DFT results

r²SCAN run on SrCaMgF6 in P-31c finished: mean atomic volume = 15.2 Å3/atom
r²SCAN run on YPd₇ in Fm3̄m, cubic finished: mean atomic volume = 16.0 Å3/atom
r²SCAN run on La₃Ni₃Si in C2/m, monoclinic finished: mean atomic volume = 22.0 Å3/atom
r²SCAN run on ordered HfPdAgIn₀.₅Al₀.₅ in P4̄m2, tetragonal finished: mean atomic volume = 17.5 Å3/atom
r²SCAN run on Er3Rh3Ga8 in Immm finished: mean atomic volume = 17.5 Å3/atom
r2SCAN+rVV10 run on HgAu₂Te₂ in C2/m, monoclinic finished: mean atomic volume = 28.9 Å3/atom
r²SCAN run on MoPd4Pt3 in Pmmn finished: mean atomic volume = 15.0 Å3/atom
r2SCAN+U+rVV10 run on Cs₂KCr₂Cl₇ in I4/mmm, tetragonal finished: mean atomic volume = 27.4 Å3/atom
r²SCAN run on CsCd(NO2)3 in R3 finished: mean atomic volume = 14.7 Å3/atom [experiment: volume = 14.77 Å³/atom (diffraction)]
r²SCAN run on BaAg₂ZnIn in Imm2, orthorhombic finished: mean atomic volume = 24.9 Å3/atom
r²SCAN run on Ca₄AuSn₃ in Pmm2, orthorhombic finished: mean atomic volume = 29.4 Å3/atom
r2SCAN+rVV10 run on La₅GaSe₄ in I4/m, tetragonal finished: mean atomic volume = 28.8 Å3/atom
r²SCAN run on Y3PdSn3Ge2 in P-62m finished: mean atomic volume = 23.0 Å3/atom
r²SCAN run on Sc₂PtZn₁₆ in R3m, rhombohedral finished: mean atomic volume = 14.9 Å3/atom
r²SCAN run on Pa₂NpO₇ in R3̄m, rhombohedral finished: mean atomic volume = 13.5 Å3/atom
r²SCAN run on Sr₃Au₉Sn₂ in Immm, orthorhombic finished: mean atomic volume = 23.1 Å3/atom
r²SCAN run on RuIrPdPt in P4mm, tetragonal finished: mean atomic volume = 14.5 Å3/atom
r2SCAN+rVV10 run on ordered PbTe₀.₂₅Se₀.₇₅ in Cmmm, orthorhombic finished: mean atomic volume = 30.2 Å3/atom
r²SCAN run on Zn₃MnSe₄ in P4̄3m, cubic finished: mean atomic volume = 23.4 Å3/atom
r²SCAN run on Nb₃NiSi₃ in C2/m, monoclinic finished: mean atomic volume = 14.5 Å3/atom
r²SCAN run on ZnGaAl in Amm2, orthorhombic finished: mean atomic volume = 16.3 Å3/atom
r2SCAN+rVV10 run on C16H12BrClO2S in P-1 finished: mean atomic volume = 11.1 Å3/atom
r²SCAN run on UNp₂Pu₃N₆ in C2/m, monoclinic finished: mean atomic volume = 15.1 Å3/atom
r²SCAN run on K₃NpPu₂O₉ in P3̄m1, trigonal finished: mean atomic volume = 15.6 Å3/atom
r²SCAN run on CaCu₂Si₂ in I4/mmm, tetragonal finished: mean atomic volume = 16.1 Å3/atom [experiment: volume = 16.32 Å³/atom (diffraction)]
r²SCAN run on UPu6O12 in R-3 finished: mean atomic volume = 15.2 Å3/atom
r2SCAN+rVV10 run on La₆SnS₄ in Cmcm, orthorhombic finished: mean atomic volume = 28.2 Å3/atom
r²SCAN run on MnCuAuZn in F4̄3m, cubic finished: mean atomic volume = 14.3 Å3/atom
r2SCAN+rVV10 run on RbTlGa₂Br₈ in R3̄, rhombohedral finished: mean atomic volume = 34.1 Å3/atom
r²SCAN run on HfMnCo in Imma, orthorhombic finished: mean atomic volume = 14.7 Å3/atom
r2SCAN+U run on Rb₂NiOsO₆ in P3̄m1, trigonal finished: mean atomic volume = 16.0 Å3/atom
r2SCAN+rVV10 run on Sr₃Ce₂HfAs₆ in C2/m, monoclinic finished: mean atomic volume = 27.0 Å3/atom